Lattice constant c: theory against experiment

ZnCr2O4 (I41/amd): lab: 8.317 Å (6.9 K, synchrotron X-ray powder diffraction); 8.309 Å (5.4 K, synchrotron X-ray powder diffraction) | calculated: PBE+U 8.444 Å; PBE 8.303 Å; r²SCAN 8.251 Å; PBEsol 8.156 Å
LaMn2Si2 (I4/mmm): lab: 10.615 Å (295 K, powder X-ray diffraction) | calculated: PBEsol 10.5 Å; PBE 10.64 Å
MnRhAs (P-62m): lab: 3.715 Å (single crystal, neutron diffraction); 3.714 Å (diffraction) | calculated: r²SCAN 3.697 Å; PBEsol 3.59 Å
KMnAs (P4/nmm): lab: 7.791 Å (neutron powder diffraction); 7.779 Å (powder, 14 K, neutron diffraction) | calculated: PBEsol 8.016 Å
LuB2C2 (P4/mbm): lab: 3.453 Å (X-ray powder diffraction) | calculated: r²SCAN 3.453 Å
red lead (Pb3O4): lab: 6.56 Å (minium); 6.563 Å (tetragonal); 6.565 Å (minium, 298 K, X-ray diffraction); 6.564 Å (tetragonal) | calculated: HSE06 6.609 Å; PBE 6.775 Å; PBEsol 6.67 Å; PBE+D3 6.719 Å; LDA 6.601 Å; PBE0 6.605 Å; B3LYP 6.724 Å; optB88-vdW 6.74 Å
scheelite-type BaMoO4 (I41/a): lab: 12.786 Å (tetragonal); 12.76 Å (scheelite) | calculated: PBEsol 12.61 Å; r²SCAN 12.76 Å; r2SCAN+D3 12.69 Å; revPBE 13.16 Å; HSE06 12.78 Å; LDA 12.36 Å; PBE0 12.79 Å; PBE 12.94 Å
LaCuSn (P63/mmc): lab: 8.173 Å (powder and single-crystal XRD) | calculated: PBEsol 8.098 Å
Ba3Bi2TeO9 (P-3c1): lab: 14.864 Å (diffraction) | calculated: AM05 14.78 Å; HSE06 14.81 Å; PBEsol 14.7 Å; LDA 14.49 Å; B3LYP 15.06 Å; PBE0 14.82 Å; revPBE+D3 14.83 Å; PBE 15 Å
TaAl3 (I4/mmm): lab: 8.553 Å (TiAl3 type (D0_22), face-centred tetragonal cell) | calculated: PBEsol 16.68 Å
L10 ZnPt: lab: 3.51 Å (diffraction) | calculated: PBEsol 3.474 Å; PBE 3.537 Å; r²SCAN 3.463 Å
UCoGa (P-62m): lab: 3.933 Å (295 K) | calculated: PBEsol 3.952 Å
Ta4CoSi (P4/mcc): lab: 4.984 Å (polycrystal, 300 K, powder X-ray Rietveld) | calculated: r²SCAN 4.971 Å
Ba2CoGe2O7 (P-421m): lab: 5.56 Å (tetragonal melilite, single crystal, 300 K, single-crystal neutron diffraction); 5.537 Å (tetragonal, isostructural to Ba2CuGe2O7, single crystal, 10 K, neutron diffraction); 5.561 Å (300 K, diffraction) | calculated: PBE+U 5.62 Å; r²SCAN 5.563 Å
CeAgGe (P63mc): lab: 7.711 Å (diffraction) | calculated: PBEsol 7.365 Å
LaRh3 (R-3m): lab: 26.46 Å (PuNi3 type, high-temperature form, X-ray diffraction) | calculated: PBEsol 26.31 Å